{"compound": "Fe4PdNi5", "space_group": "Pmmm", "system": "(110) surface, 8.2 Å film", "method": "GGA-PBEsol", "vacuum work function [eV]": 5.03}
{"compound": "tetragonal O₁₂VW₄", "space_group": "No. 139", "system": "neutral native vanadium interstitial, 34 atoms per supercell", "method": "HSEsol", "total magnetic moment per cell [μ_B]": 5.852, "maximum local spin moment [μ_B]": 2.402}
{"compound": "trigonal Ge₇Ti₁₀", "space_group": "No. 162", "method": "r²SCAN", "lattice parameter a [Å]": 7.674, "c lattice constant [Å]": 5.307}
{"compound": "Zr5Si3", "space_group": "Fmmm", "system": "Ga substituting for Si (9-fold site), 1 in 12", "method": "HSE", "DOS near E_F (about ±0.4 eV) [states/eV per atom]": 0.710}
{"compound": "orthorhombic FePtRuV", "space_group": "No. 47", "system": "neutral vacant vanadium site (Va_V), 32 atoms per supercell", "method": "GGA-PBEsol", "remark": "doubtful", "DOS near E_F (about ±0.4 eV) [states/eV per atom]": 1.009, "spin polarization near the Fermi level [%]": -17.35, "total magnetic moment per cell [μ_B]": 13.56, "maximum local spin moment [μ_B]": 2.110}
{"compound": "tetragonal Ta₅W", "space_group": "No. 123", "system": "(101) surface, d_slab = 12.4 Å", "method": "PET-OMat-S (machine-learned potential)", "surface energy σ [J m-2]": 2.73}
{"compound": "tetragonal Mg₂ScSn", "space_group": "No. 123", "system": "substitutional In on the Sn site (In_Sn), site fraction 1/8", "method": "GGA-PBEsol", "DOS near E_F (about ±0.4 eV) [states/eV per atom]": 0.392}
{"compound": "Al₆La₂Pd", "system": "(10-10) slab, thickness t ≈ 10 Å (ordered-cell indices), Ga substitution at the outermost Al sites", "method": "optB88-vdW", "DOS near E_F (about ±0.2 eV) [states/eV per atom]": 0.468}
{"compound": "cubic CoGaNiSc", "space_group": "No. 216", "system": "neutral Co antisite on the Sc site (Co_Sc), 32-atom cell, μ_i = μ_i(pure element)", "method": "GGA-PBEsol", "formation enthalpy [eV]": 1.68}
{"compound": "hexagonal La₂RhSi₃", "space_group": "No. 191", "system": "neutral interstitial N atom (Nᵢ), 24 atoms per supercell", "method": "HSE", "DOS near E_F (about ±0.4 eV) [states/eV per atom]": 0.312}
{"compound": "tetragonal In₄Pd", "space_group": "No. 125", "system": "(001) surface, d_slab = 11.6 Å", "method": "r²SCAN", "DOS near E_F (about ±0.2 eV) [states/eV per atom]": 0.350}
{"compound": "rhombohedral Hg₂Se₃Te₂Zn₃", "space_group": "No. 160", "system": "(11-20) surface, d_slab = 8.5 Å", "method": "HSE12", "CBM depth below vacuum [eV]": 3.84}
{"compound": "tetragonal AlCu₂GaPd₂Zr₂", "space_group": "No. 115", "system": "neutral vacant Cu site (Va_Cu), 32-atom cell, μ_i = μ_i(pure element)", "method": "r2SCAN+D3(BJ)", "formation enthalpy [eV]": 0.50}
{"compound": "cubic RuTa₁₅", "space_group": "No. 221", "system": "neutral vacant Ta site (Va_Ta) (site 4 of 4), 32-atom host supercell, Ru-rich regime", "method": "HSE", "remark": "doubtful: it includes the strain energy of another functional's geometry", "formation enthalpy [eV]": 3.27}
{"compound": "cubic InNiRhZr", "space_group": "No. 216", "method": "r²SCAN", "lattice parameter a [Å]": 6.391}
{"compound": "TaNb3Co8", "space_group": "P3m1", "system": "neutral Co-on-Nb antisite (next to 12 Co and 4 Nb), 36-atom cell, from the pure elements", "method": "PET-OMat-S (machine-learned potential)", "formation enthalpy [eV]": 0.43}
{"compound": "BaPb4S5", "space_group": "Immm", "method": "PET-OMat-S (machine-learned potential)", "atomic volume [A^3/atom]": 28.4}
{"compound": "monoclinic AsRuTe", "space_group": "No. 14", "system": "(001) surface, d_slab = 11.7 Å", "method": "HLE16", "computed energy gap [eV]": 0.00}
{"compound": "rhombohedral Mg₂S₇Zn₅", "space_group": "No. 160", "system": "neutral vacant Mg site (Va_Mg) (site 2 of 2), 42 atoms per supercell", "method": "r2SCAN+D4", "remark": "doubtful: the moment doesn't fit the electron count, so bands are partly filled on this k-mesh", "computed widest DOS gap near the Fermi level E_F [eV]": 2.599, "computed E_LUMO − E_HOMO [eV]": 0.000}
{"compound": "L12 Fe3Ni", "space_group": "Pm-3m", "system": "(111) surface, 4.0 Å film", "method": "PET-OMat-S (machine-learned potential)", "surface energy σ [J m-2]": 2.20}
{"compound": "ZrNb2WN4", "space_group": "P3m1", "method": "PET-OMAD-S (machine-learned potential)", "atomic volume [A^3/atom]": 10.6}
{"compound": "rhombohedral AlAsGaSb", "space_group": "No. 160", "system": "substitutional Pb on the Ga site (Pb_Ga) (next to 4 As), site fraction 1/8", "method": "r2SCAN+SOC", "computed E_LUMO − E_HOMO [eV]": 0.000}
{"compound": "hexagonal CuNiSiSr", "space_group": "No. 187", "system": "(11-20) surface, d_slab = 4.0 Å", "method": "HSE", "remark": "doubtful: it includes the strain energy of another functional's geometry", "surface energy σ [J m-2]": 1.08}
{"compound": "wolframite-type MoNiO₄", "method": "AM05", "maximum local spin moment [μ_B]": 1.468, "experimental value": "MoNiO4 (C2/m): ordered moment 1.45 μB (for Ni, 1.5 K, neutron powder diffraction)"}